crystal  symmetry  system  experiment  method  remark  result
In2GaAl2P5  R3m  +1% biaxial strain in the (10-10) plane  -  GGA-PBEsol  -  effective mass of electrons 0.12 m0
Ge-I  -  -  shear modulus = 52 GPa (diamond cubic, 300 K, square root of c44(c11-c12)/2 from single-crystal constants), Young's modulus = 131.7 GPa (298 K), C11 = 129 GPa (cubic, single crystal, 298 K), C12 = 48.3 GPa (single crystal, 300 K), C44 = 66.66 GPa (single crystal, 298 K)  GGA-PBE  -  D(E) averaged from about 0.2 eV below to about 0.2 eV above E_F 0.026 states/eV per atom; G_H 42.46 GPa; Young's modulus (Voigt–Reuss–Hill average) 102.7 GPa; C11 100.5 GPa; C12 38.32 GPa; C44 52.32 GPa
Mn2PBr  P3m1, trigonal  -  -  rVV10  -  E_form -0.2 eV atom⁻¹
ordered CdS0.5Se0.5  P3m1, trigonal  under biaxial strain of -3.6% in the (0001) plane  -  MACE-MPA-0 (machine-learned potential)  -  strain energy 18.18 meV per atom; average in-plane stress (σ_xx + σ_yy)/2 (tensile > 0) -2.951 GPa
ordered Sc0.4In0.4Al0.2N  R3m, rhombohedral  under biaxial strain of -0.8% in the (0001) plane  -  PET-OMat-S+D3(BJ) (machine-learned potential)  -  strain energy 1.986 meV per atom; average in-plane stress (σ_xx + σ_yy)/2 (tensile > 0) -3.681 GPa
ordered Ge1.5Si1.5N4  Pm, monoclinic  under biaxial strain of -1.5% in the (100) plane  -  mBJ  doubtful  orientationally averaged effective hole mass (harmonic average) 5.774 m0
ScInO3  P3m1, trigonal  -  -  GGA-PBEsol  -  effective mass of electrons 0.34 m0
In2ZnSiO6  P-6m2, hexagonal  -  -  r²SCAN  doubtful  lattice parameter c 11.95 Å